DFT results

1. layered perovskite Sr2Nb2O7 in Cmc21: r2SCAN meta-GGA E_f -3.2 eV atom⁻¹
2. GdScS3 (gadolinium scandium sulfide) in Pnma: vdW-DF2 volume per atom 23 Å^3/atom [lab value: volume = 21.24 Å³/atom (diffraction)]
3. rock-salt NaI: RPBE volume per atom 38 Å^3/atom [lab value: volume = 33.90 Å³/atom (diffraction)]
4. Nb4AlC3 MAX phase: r2SCANh E_f -0.7 eV atom⁻¹
5. Ruddlesden-Popper Ba3Zr2S7 in P42/mnm: r2SCAN+D4 volume per atom 27 Å^3/atom [lab value: volume = 26.32 Å³/atom (153 K, diffraction)]
6. yttrium gallium garnet (Y3Ga5O12): revPBE E_f -2.4 eV atom⁻¹
7. chalcopyrite CuGaTe2: LAK bulk modulus B_0 48 GPa [lab value: bulk modulus = 51.5 GPa (from speeds of sound)]
8. gamma-Si3N4 in Fd-3m: r2SCAN meta-GGA a-axis lattice constant 7.730 angstrom [lab value: a = 7.8 Å (γ, powder, X-ray diffraction)]
9. Co2SiO4 in Pnma: PBE0 Debye characteristic temperature 563 K [lab value: Debye temperature = 551 K (300 K, from elastic constants)]
10. Pd3P2S8 in P-3m1: revPBE (remark: it relaxed far from the starting structure) E_f -0.3 eV atom⁻¹
11. sulvanite Cu3VS4 in P-43m: r2SCAN+rVV10 a-axis lattice constant 5.337 angstrom [lab value: a = 5.38 Å (H2_4, diffraction)]
12. Tl2TeBr6 in P4/mnc: r2SCAN+rVV10 volume per atom 32 Å^3/atom [lab value: volume = 33.10 Å³/atom (diffraction)]
13. YbAl2 in Fd-3m: r2SCAN, corrected for spin-orbit coupling E_f -0.5 eV atom⁻¹
14. FePS3 in C2/m: PBE+D3 (remark: D3 may have made this false; without LO-TO splitting) ω_max(Γ) 557 cm⁻¹ [lab value: highest zone-centre phonon = 580 cm⁻¹ (at room temperature, by Raman scattering, on a single crystal)]
15. cubic perovskite RbCoF3: PBE+U spin moment of cobalt 2.62 μ_B [lab value: RbCoF3 (phase not stated): ordered moment = 3 μB (for Co, 4.2 K)]
16. bixbyite-type Tm2S3, based on the r2SCAN crystal structure: LAK (remark: 4f levels left out) calculated band gap 2.9 eV [lab value: Tm2S3 (cubic): band gap = 2.43 eV]